DFT results

HSE06+D3 gives an ultrathin sheet of BiSe₂ [C2/m] (3-layer-thick film) a theoretical Eg (direct) of 1.561 eV. DFT (LDA) gives CsBr₃ [Pnma] a theoretical Eg (direct) of 2.321 eV. EV93 gives the (112̄0) surface of CdInAsS [R3m] (t_film = 12.7 Å) a theoretical Eg (direct) of 1.357 eV. HISS+SOC predicts that the (010) surface of Hg₃S₂Se [Cmc2₁] (t_film = 10.9 Å) has a theoretical Eg (direct) of 1.560 eV. hybrid DFT (HSE06) gives the (010) surface of Rb₂Pd₃S₄ [Fddd] (t_film = 5.4 Å) a theoretical Eg (direct) of 0.689 eV. r2SCAN+D3(BJ)-ATM predicts that the (100) surface of HfZrSn2S8 [I-4m2] (4.2 Å film) has a theoretical Eg (direct) of 1.814 eV. hybrid DFT (HSE06) predicts that SrSnS₂ [Cm] has a theoretical Eg (direct) of 0.868 eV. hybrid DFT (HSE06) predicts that the (100) surface of CsIO₃ [Pmn2₁] (t_film = 13.1 Å) has a theoretical Eg (direct) of 4.784 eV. Experimentally, bulk CsIO3 (R3m) has a band gap of 4.2 eV (powder). HSE06+D3 gives a sheet of Sb2Te3 [P-3m1] (2 layers) a theoretical Eg (direct) of 0.875 eV. HSE06+D3 gives ordered InSe₀.₇₅S₀.₂₅ [Pm] a theoretical Eg (direct) of 1.364 eV. HSEsol+SOC gives the (100) surface of Ag5F3Br2 [C2/m] (20.6 Å film) a theoretical Eg (direct) of 1.091 eV. r2SCAN+D3(BJ)-ATM predicts that NaAg₂AsO₄ [I4̄2m] has a theoretical Eg (direct) of 1.054 eV. HISS gives Ga2AlB2P5 [Cm] a theoretical Eg (direct) of 2.059 eV. HISS gives the (112̄0) surface of ordered BaAgAs₀.₅Sb₀.₅ [P6̄m2] (t_film = 7.0 Å) a theoretical Eg (direct) of 0.754 eV. HISS predicts that an ultrathin sheet of In₂Te₅ [C2/m] (2-layer-thick film) has a theoretical Eg (direct) of 2.074 eV. hybrid DFT (HSE06) gives the (100) surface of La₂PdO₂ [I4/mmm] (t_film = 7.9 Å) a theoretical Eg (direct) of 0.653 eV. HSE06+D3(BJ) gives ordered Sn₀.₅Ge₀.₅S₀.₅Se₁.₅ [Cm] a theoretical Eg (direct) of 0.965 eV. PBE0@PBE predicts that γ-TaNO has a theoretical Eg (direct) of 4.434 eV. As measured, it has a smallest direct gap of 2.59 eV (powder, optical). HISS predicts that In2GaTeSe2 [Cm] has a theoretical Eg (direct) of 1.530 eV. hybrid DFT (HSE06) predicts that the (112̄0) surface of SrAgBi [R3̄m] (t_film = 10.0 Å) (remark: doubtful) has a theoretical Eg (direct) of 0.291 eV. r2SCAN+D3(BJ) predicts that the (100) surface of BeZnS₂ [Pna2₁] (t_film = 12.4 Å) has a theoretical Eg (direct) of 3.758 eV. LAK gives the (010) surface of Sn₆S₂SeTe₃ [C2/m] (t_film = 12.9 Å) a theoretical Eg (direct) of 0.963 eV. hybrid DFT (HSE06) gives the (101̄1) surface of LaYO₃ [P6/mmm] (t_film = 4.0 Å) a theoretical Eg (direct) of 3.749 eV. hybrid DFT (HSE06) predicts that CsNa₂F₃ [Immm] has a theoretical Eg (direct) of 7.697 eV.